DFT results

1. monoclinic Hf2MnS6Sr (space group C2/m, no. 12): r2SCAN volume per atom 24.9 Å³ per atom
2. La3NdSi4O5N6 (space group P213): r2SCAN volume per atom 14.2 Å³ per atom
3. trigonal SbSe2 (space group P-3m1, no. 164): r2SCAN+rVV10 volume per atom 26.5 Å³ per atom
4. tetragonal BrF5Sc2 (space group P4/mmm, no. 123): r2SCAN volume per atom 18.9 Å³ per atom
5. cubic GePtSn (space group F-43m, no. 216): r2SCAN volume per atom 20.5 Å³ per atom
6. monoclinic C6Ga2Mg4Mo6Ta3 (space group C2/m, no. 12): r2SCAN volume per atom 14.1 Å³ per atom
7. monoclinic CeO4P (space group P2_1/c, no. 14): r2SCAN+U volume per atom 12.6 Å³ per atom; vs measured: volume = 12.50 Å³/atom (diffraction)
8. Nb5Ge3B (space group I4/mcm): r2SCAN volume per atom 16.0 Å³ per atom
9. Chevrel-phase KMo6S8: r2SCAN volume per atom 19.7 Å³ per atom
10. La6Ti4TcSb6SiO36 (space group P3): r2SCAN volume per atom 13.5 Å³ per atom
11. RhPt6Ge (space group Fm-3m): r2SCAN volume per atom 15.0 Å³ per atom
12. Ta6In3C4 (space group P-3m1): r2SCAN volume per atom 15.0 Å³ per atom
13. monoclinic MoO18Te5 (space group Pc, no. 7): r2SCAN+rVV10 volume per atom 11.4 Å³ per atom
14. monoclinic Au3Mg2NbO6 (space group C2/m, no. 12): HSE06 volume per atom 12.9 Å³ per atom
15. triclinic Ba7Ca8NiO32 (space group P1, no. 1): PBE0 volume per atom 14.8 Å³ per atom
16. cubic HgK2Se (space group Fm-3m, no. 225): r2SCANh volume per atom 31.3 Å³ per atom